Computed values

Task: estimate the BLYP result for ordered FeS$_{0.25}$Te$_{0.75}$ in Pmm2, no. 25 (-1% biaxial strain in the (100) plane) (remark: doubtful: it relaxed to a cell whose proportions differ from the given one's by over 8%).
Answer: net magnetization 1.33 μ_B/atom

Task: estimate the PBE+U result for VAgCsF$_{6}$ in Imma, no. 74.
Answer: net magnetization 0.11 μ_B/atom

Task: estimate the TPSS result for kappa-AlFe$_{3}$C.
Answer: net magnetization 0.70 μ_B/atom

Q: What does PBE give for FeSb in P6$_{3}$/mmc, no. 194 (spins ferromagnetic)?
A: The net magnetization is 0.63 μ_B/atom.

Task: estimate the HSE06 result for Ga$_{2}$La$_{3}$Eu$_{3}$O$_{10}$ in Fmm2, no. 42.
Answer: net magnetization 1.11 μ_B/atom

Q: What does PBEsol give for CoPtNi in Imm2 (+1.5% uniaxial strain along [100], other dimensions held)?
A: The net magnetization is 0.95 μ_B/atom.

Task: estimate the r2SCAN+rVV10 result for 1T-FeCl$_{2}$.
Answer: net magnetization 0.00 μ_B/atom
In experiments on FeCl2 (R-3m), the saturation moment per atom is 1.467 μB (single crystal, in a saturating field, 4.2 K, saturation magnetisation above the metamagnetic transition).

Task: estimate the LDA result for VHfO$_{4}$ in I$\bar{4}$m2, no. 119 (started as I-4m2).
Answer: net magnetization 0.16 μ_B/atom

Q: What does r²SCAN give for Pd$_{3}$Fe in P4/mmm, no. 123 (on the lattice of FeCo3)?
A: The net magnetization is 0.94 μ_B/atom.
When unstrained Pd3Fe (Cu3Au type, Pm-3m) is measured, the saturation moment per atom is 1 μB (approximate value).

Q: What does r²SCAN give for MnKCsF$_{5}$ in C2/m, no. 12?
A: The net magnetization is 0.50 μ_B/atom.

Task: estimate the PBEsol result for Ti$_{2}$NiMnO$_{6}$ in R3, no. 146 (remark: not the ground state).
Answer: net magnetization 0.69 μ_B/atom

Q: What does r²SCAN give for Ni$_{2}$CuO$_{4}$ in Fd$\bar{3}$m, no. 227?
A: The net magnetization is 0.14 μ_B/atom.

Q: What does PBEsol give for Mn$_{4}$Cu$_{4}$PAs$_{3}$ in Amm2, no. 38 (+1% biaxial strain in the (001) plane) (remark: not the ground state; doubtful)?
A: The net magnetization is 0.97 μ_B/atom.

Task: estimate the PBE result for PdCo$_{3}$ in Imm2, no. 44 (spins ferromagnetic).
Answer: net magnetization 1.40 μ_B/atom

Q: What does PBE+U give for FeCu$_{3}$Rb$_{4}$F$_{12}$ in Amm2, no. 38?
A: The net magnetization is 0.20 μ_B/atom.

Task: estimate the PBEsol result for MnFeCo6 in P4/mmm (at 6 GPa).
Answer: net magnetization 0.65 μ_B/atom

Q: What does PW91 give for CoNiAl2 in P4/mmm (+4.5% shear strain between [100] and [001])?
A: The net magnetization is 0.14 μ_B/atom.

Q: What does PBEsol give for FeNi5 in P-3m1 (at 2 GPa)?
A: The net magnetization is 0.43 μ_B/atom.

Q: What does PBE give for NiMnCl$_{4}$ in Cmmm, no. 65?
A: The net magnetization is 0.50 μ_B/atom.

Task: estimate the PBEsol result for Fe3Co2Ni in P-3m1 (+2.25% biaxial strain in the (0001) plane, other dimensions held).
Answer: net magnetization 2.06 μ_B/atom

Q: What does LDA give for TiCrCuS$_{4}$ in Imma, no. 74 (+0.5% biaxial strain in the (100) plane)?
A: The net magnetization is 0.42 μ_B/atom.

Task: estimate the LDA result for VGaAg$_{2}$Te$_{4}$ in I$\bar{4}$, no. 82 (+3% uniaxial strain along [001], other dimensions held).
Answer: net magnetization 0.25 μ_B/atom

Task: estimate the LDA result for CuCo in R$\bar{3}$m, no. 166.
Answer: net magnetization 0.82 μ_B/atom

Task: estimate the PBE+U result for MnRbBO$_{3}$ in P2$_{1}$3, no. 198.
Answer: net magnetization 0.00 μ_B/atom

Task: estimate the r²SCAN result for Ni$_{3}$Pd$_{3}$CoMn in P$\bar{4}$m2, no. 115 (-3% biaxial strain in the (001) plane, other dimensions held).
Answer: net magnetization 1.14 μ_B/atom

Q: What does WC give for FePtPdNi in Pmmm (at 4 GPa)?
A: The net magnetization is 1.17 μ_B/atom.

Task: estimate the PBE result for Ni$_{5}$PdPtMn in Pmmm, no. 47.
Answer: net magnetization 0.83 μ_B/atom

Task: estimate the LDA result for ReHf$_{3}$S$_{4}$Se$_{4}$ in P3m1, no. 156 (at 4 GPa).
Answer: net magnetization 0.00 μ_B/atom

Q: What does WC give for AlFeMnAs in P2$_{1}$, no. 4 (+1% uniaxial strain along [100])?
A: The net magnetization is 0.79 μ_B/atom.

Q: What does PBEsol give for ZnMn2O4 in I41/amd (+2.4% uniaxial strain along [001]) (remark: not the ground state)?
A: The net magnetization is 1.14 μ_B/atom.

Q: What does PBE give for Fe$_{2}$BiTiO$_{6}$ in R3, no. 146 (+1.12% shear strain between [11-20] and [0001]) (remark: not the ground state)?
A: The net magnetization is 0.90 μ_B/atom.

Task: estimate the revPBE result for Ni$_{6}$PtMn in P4/mmm, no. 123.
Answer: net magnetization 0.94 μ_B/atom